Computed values

PBE gives Ta<sub>3</sub>SbO<sub>10</sub> [Pm, monoclinic] (+2.25% uniaxial strain along [010]) a volume of 14.4 Å³ per atom. HSE06@PBE predicts that SrCaNCl [R3m, rhombohedral] (+3.6% biaxial strain in the (0001) plane, other dimensions held) has a computed smallest direct gap of 3.143 eV. r2SCAN gives Hf<sub>3</sub>Si<sub>3</sub>N<sub>8</sub> [C2, monoclinic] (remark: doubtful) a hole mass (harmonic mean over directions) of 3.549 m_e. SevenNet-l3i5 (machine-learned potential) gives Hf<sub>2</sub>CN [P2/m, monoclinic] an energy relative to the Pm order of 0.669 meV/atom. LDA predicts that a sheet of MgZnPI (+3% uniaxial strain in its plane, at right angles to a shortest lattice vector, other dimensions held) has an energy relative to the unstrained cell of 6.312 meV/atom and a uniaxial stress, positive in tension of 1.953 N/m. PBE gives trigonal tellurium (remark: doubtful) a mean distance to the nearest neighbour of 2.884 Å. MACE-MPA-0 (machine-learned potential) predicts that CaF2-type nickel disilicide (-0.75% uniaxial strain along [110]) has an energy relative to the unstrained cell of 0.338 meV/atom and a uniaxial stress, positive in tension of -1.066 GPa. MACE-MPA-0 (machine-learned potential) predicts that Hf2Ti2NbN5 [Cm] has a bulk modulus of 261 GPa. HSE06 gives a free-standing 2D crystal of CdGeI<sub>4</sub> a computed smallest direct gap of 3.163 eV. r2SCAN predicts that a free-standing 2D crystal of In<sub>3</sub>GaSe<sub>3</sub>S (+2.4% biaxial strain in its plane) has a computed band gap of 1.48 eV. r2SCAN predicts that Ga<sub>2</sub>AlSb<sub>3</sub> [P3m1, trigonal] has a lowest optical phonon at the zone centre (negative if imaginary) of 39.16 cm⁻¹. PBE predicts that Sc<sub>2</sub>InN<sub>3</sub> [P-3m1, trigonal] (-2.4% biaxial strain in the (0001) plane) (remark: without LO-TO splitting) has a highest zone-center phonon of 634 cm⁻¹. GFN1-xTB (tight binding) gives W3MoS8 [P-6m2] (+4.5% biaxial strain in the (0001) plane, other dimensions held) (remark: doubtful: the gap is so narrow that the bands may be crossed or inverted) a computed smallest direct gap of 0.617 eV. As measured, Mo0.25W0.75S2 (alloy, P63/mmc) has an optical gap of 1.9 eV (1 layer, reflectance contrast at room temperature). PET-MAD-S 1.6 (machine-learned potential) gives K<sub>2</sub>TaSbO<sub>6</sub> [P4/mmm, tetragonal] a shear modulus (Hill average) of 128.0 GPa, a Young's modulus (Hill average) of 309.3 GPa, an elastic constant C11 of 401.1 GPa, an elastic constant C12 of 64.93 GPa, an elastic constant C13 of 64.33 GPa and an elastic constant C33 of 403.1 GPa. PBE predicts that HfTiS4 [Cmmm] has a longest distance from Ti to its first shell of neighbours of 2.517 Å. PET-MAD-S 1.6+D3(BJ) (machine-learned potential) gives a sheet of GaSe (+0.8% uniaxial strain along a shortest lattice vector) an energy relative to the unstrained cell of 0.453 meV/atom and a uniaxial stress, positive in tension of 0.586 N/m.